Simulation summary

Ti-Pd-Cu compound Ti4PdCu (P4/mmm) | DFT (r2SCAN) | c33 177.8 GPa | c44 84.96 GPa | Voigt-Reuss-Hill Poisson ratio ν_VRH 0.323 | longitudinal wave speed cL in a polycrystal 5.846 km/s | polycrystalline transverse sound velocity 2.987 km/s | Debye temperature from elastic constants 398.3 K
Hf3ZrO8 (P-1) | DFT (PBEsol) | ΔHf -3.57 eV per atom
ZrTe2 (R-3m) | rev-vdW-DF2 | electronic density of states near the Fermi level (within about 0.2 eV) 0.327 states/eV per atom | Fermi velocity averaged over the Fermi surface 5.020 10⁵ m/s | G_VRH 12.31 GPa | Young's modulus E in the Hill approximation 31.84 GPa | c11 66.26 GPa | c12 14.75 GPa
zinc sulfide (P42/mnm) | hybrid DFT (HSE06) | theoretical minimum direct band gap 3.604 eV; vs experimental value: ZnS (cubic, F-43m): band gap = 3.8 eV (single crystal)
lead pyrotantalate (C2/m) | MACE-MPA-0 (machine-learned potential) (remark: doubtful: it relaxed to a cell whose proportions differ from the given one's by over 8%) | lowest zone-center optical phonon frequency (negative if imaginary) 47.47 1/cm
copper vanadium aluminum oxide (Cu2VAlO4) (P-3m1) | DFT (PBEsol) (remark: doubtful) | ΔHf -1.90 eV per atom
scandium silver vanadium sulfide (Sc3Ag3VS8) (R-3m) | DFT (r2SCAN) | theoretical energy band gap 0.00 eV
As2AuCuO2Se2 (P-4m2) | WC | electronic density of states near the Fermi level (within about 0.2 eV) 0.121 states/eV per atom
GePdSiY (Cmcm) | WC | electronic density of states near the Fermi level (within about 0.2 eV) 0.319 states/eV per atom
BrCa2CrO3 (P4/nmm) | rVV10 (remark: not the ground state) | ΔHf -2.64 eV per atom
NSi3 (Cmmm), 1.5 GPa | rev-vdW-DF2 | theoretical energy band gap 0.00 eV
titanium vanadium oxide (TiVO4) (I-4m2), -1.5% isotropic strain within the (001) plane | DFT (r2SCAN) | electronic density of states near the Fermi level (within about 0.2 eV) 0.546 states/eV per atom | electron spin polarization in an energy window around EF 99.99 % | maximum local spin moment 1.050 μ_B | E_strain 4.839 meV atom⁻¹ | average of the two in-plane principal stresses (tension taken as positive) -4.280 GPa
Ru4CoAl3 (P4/mmm) | MACE-MPA-0 (machine-learned potential) (remark: not the ground state) | V/N 13.3 A^3/atom
orthorhombic chromium monoboride | DFT (LDA) | V/N 7.9 A^3/atom; vs experimental value: volume = 8.55 Å³/atom (diffraction)
Ru3Si4 (C2/m) | SevenNet-l3i5 (machine-learned potential) | incompressibility 155 GPa
magnesium indium selenide (Mg4InSe5) (I4/mmm) | rSCAN | electronic density of states near the Fermi level (within about 0.2 eV) 0.059 states/eV per atom